Task: estimate the LDA result for TaNi2Cu in Pmmm.
Answer: density of states N(E) averaged over approximately E$_F$ ± 0.2 eV 0.727 states/eV per atom and avg. Fermi velocity v$_F$ 3.554 10⁵ m/s

Task: estimate the r2SCAN result for CoTiSi in P4/nmm, No. 129.
Answer: lattice parameter a 3.602 Å, c 6.072 Å, density ρ 5.687 g cm⁻³, average nearest-neighbor distance ⟨d$_{NN}$⟩ 2.397 Å, shortest Si nearest-neighbour distance 2.290 Å and distance from silicon to the furthest atom in its first coordination sphere 2.290 Å

Q: What does r2SCAN give for Zn4Pd2GaAl in P-6m2?
A: The V/N is 15 A^3/atom.

Q: What does optPBE-vdW give for GaTi$_2$ in P-62m, No. 189?
A: The ΔE$_f$ is -0.3 eV atom⁻¹.
Experimentally, GaTi2 (P63/mmc) has a formation enthalpy of -117 kJ/mol (give or take 0.015, by high-temperature direct synthesis calorimetry).

Q: What does PBEsol give for WTiK$_2$N$_4$ in I-4, No. 82?
A: The electron effective mass m* is 0.74 mₑ.

Q: What does rVV10 give for ordered SbSeI$_{0.5}$Cl$_{0.5}$ in C2/m, No. 12?
A: The electron effective mass m* is 0.22 mₑ.

Q: What does PET-MAD-S 1.6 (machine-learned potential) give for ordered Sr$_{0.5}$Ca$_{0.5}$Mg$_2$SiSn in Amm2, No. 38?
A: The K$_0$ is 47 GPa.

Q: What does HSE06 give for ordered Ga$_{0.5}$Al$_{0.5}$P$_{0.75}$Sb$_{0.25}$ in C2, No. 5 (at a pressure of 6 GPa) (remark: without LO-TO splitting)?
A: The ω$_{max}$(Γ) is 481 cm⁻¹.

Q: What does PBEsol give for PdIn3Zn4 in P4/mmm?
A: The V/N is 18 A^3/atom.

Task: estimate the r2SCAN result for CaGe in Cmcm, No. 63 (-3% (001) biaxial strain) (remark: without LO-TO splitting).
Answer: ω$_{max}$(Γ) 242 cm⁻¹

Q: What does GFN1-xTB (tight binding) give for 2H-WS2 in P63/mmc (+0.75% uniaxial strain along [11-20])?
A: The V/N is 17 A^3/atom.
In experiments on unstrained WS2 (P63/mmc), the volume is 17.68 Å³/atom (diffraction).

Task: estimate the r2SCAN result for InLuSe$_2$ in R3m, No. 160 (+1% (0001) biaxial strain).
Answer: ΔE vs. the undeformed cell 1.380 meV per atom and mean in-plane normal stress in the tension-positive convention 0.803 GPa

Q: What does PBEsol give for Zr$_4$CO$_3$ in Pm-3m, No. 221?
A: The K$_0$ is 235 GPa.

Q: What does SOGGA give for ZnIn in I4$_1$/amd, No. 141?
A: The V/N is 19 A^3/atom.

Q: What does HSE12s give for NiSc$_3$ in Immm, No. 71?
A: The density of states N(E) averaged over approximately E$_F$ ± 0.4 eV is 0.781 states/eV per atom.

Q: What does HISS give for C15 V$_2$Ta (+1.6% biaxial strain parallel to (111), zero out-of-plane strain)?
A: The density of states N(E) averaged over approximately E$_F$ ± 0.2 eV is 1.127 states/eV per atom, the ΔE vs. the undeformed cell is 10.37 meV per atom and the mean in-plane normal stress in the tension-positive convention is 6.942 GPa.

Q: What does LDA give for PtTa in Cmcm, No. 63 (-1.5% (010) biaxial strain)?
A: The density of states N(E) averaged over approximately E$_F$ ± 0.2 eV is 0.875 states/eV per atom and the avg. Fermi velocity v$_F$ is 3.704 10⁵ m/s.

Q: What does r²SCAN+rVV10 give for PtRu$_2$Y$_3$ in P4/mmm, No. 123 (with the lattice vectors of Y$_3$Ru$_2$Ni)?
A: The density of states N(E) averaged over approximately E$_F$ ± 0.2 eV is 0.353 states/eV per atom.

Task: estimate the DD-PBE0+SOC result for barium trisulfide in Aea2, No. 41 (+2.4% axial strain in the [010] direction).
Answer: computed band gap 2.7 eV
Experimentally, BaS3 (P-421m) has a band gap of 2.51 eV (nanostructure, diffuse reflectance).

Q: What does evGW0@r²SCAN give for ordered CaSn$_{0.5}$Ge$_{0.5}$S$_2$ in P2/m, No. 10?
A: The computed direct gap E$_g$,dir is 1.991 eV.

Task: estimate the PBEsol result for Cs2AuBr in Fm-3m.
Answer: K$_0$ 15 GPa

Task: estimate the r2SCAN result for Ru$_2$CaP$_2$ in I4/mmm, No. 139.
Answer: lowest zone-center optical phonon frequency (negative if imaginary) 158.7 cm⁻¹

Task: estimate the PBEsol result for GeSi$_{13}$ in R3m, No. 160.
Answer: K$_0$ 92 GPa

Task: estimate the HSE06 result for NaC$_2$N$_2$Br in C2/m, No. 12.
Answer: computed direct gap E$_g$,dir 6.477 eV

Task: estimate the PBEsol+D3(BJ) result for CGe$_2$Si$_5$ in I-42m, No. 121 (remark: doubtful: it includes the strain energy of another functional's geometry).
Answer: ΔE$_f$ 0.1 eV atom⁻¹

Task: estimate the r²SCAN+D3(BJ) result for BeZn3SeTeS2 in Pmm2.
Answer: ΔE$_f$ -0.8 eV atom⁻¹

Task: estimate the PBEsol result for CuPt in P4/mmm, No. 123.
Answer: resistivity ρ at 300 K 7 micro-ohm cm

Task: estimate the PET-OMAD-S (machine-learned potential) result for ordered GaP$_{0.75}$Sb$_{0.25}$ in R3m, No. 160.
Answer: ΔE$_f$ -0.3 eV atom⁻¹

Task: estimate the r2SCAN result for CdLiAgO$_2$ in C2/m, No. 12.
Answer: ΔE$_f$ -1.0 eV atom⁻¹

Q: What does LDA give for calcium fluorosilicate in Fm-3m, No. 225?
A: The K$_0$ is 78 GPa.

Task: estimate the vdW-DF-C09 result for Mg$_4$RbP$_2$Sb in P4/mmm, No. 123 (remark: doubtful: it includes the strain energy of another functional's geometry).
Answer: ΔE$_f$ -0.6 eV atom⁻¹

Task: estimate the r²SCAN+D3(BJ) result for Y$_4$S$_3$O$_4$ in Amm2, No. 38.
Answer: ΔE$_f$ -3.3 eV atom⁻¹